Relaxed structures from a DFT study of β-Ga2O3 (C2/m) with Br on 5.56% of the O sites (3.2×10²¹ cm⁻³); periodic array of neutral dopants, site beside 3 Ga (1 of them tetrahedral), at the undoped r2SCAN lattice

They can include metastable forms, forms that only their symmetry keeps from distorting, and reference structures, such as a clean host or a free molecule. Many lattices were held, and may come from another functional.

A doped cell (1 Br, 12 Ga and 17 O atoms), relaxed in r2SCAN on the undoped crystal's lattice:
30
Lattice="-1.3886 0 5.6408 6.1282 4.5596 0.0024 -6.1282 4.5596 -0.0024" pbc="T T T"
O 2.098 3.04 0.184
O -4.123 4.555 0.4
O 2.005 6.084 0.402
Ga 0.394 3.04 0.878
Ga -2.157 7.599 1.038
Ga -2.245 1.507 1.063
Ga -2.245 4.573 1.063
O -0.365 1.469 1.36
O -0.365 4.61 1.36
O -0.282 7.599 1.382
Ga -5.454 4.56 1.718
Ga 0.674 6.079 1.72
O -2.628 3.04 2.176
O 3.643 4.566 2.206
O -2.486 6.073 2.203
Br 1.501 3.04 3.06
O -4.936 4.519 3.47
O 1.192 6.12 3.473
Ga -2.152 3.04 3.916
Ga 4.056 4.575 3.999
Ga -2.072 6.064 3.997
O -1.075 1.554 4.294
O -1.075 4.526 4.294
O -1.095 7.599 4.295
Ga 0.796 7.599 4.634
Ga 0.81 4.696 4.686
Ga -5.319 5.943 4.684
O -3.425 3.04 5.312
O 2.707 4.588 5.298
O -3.421 6.051 5.296
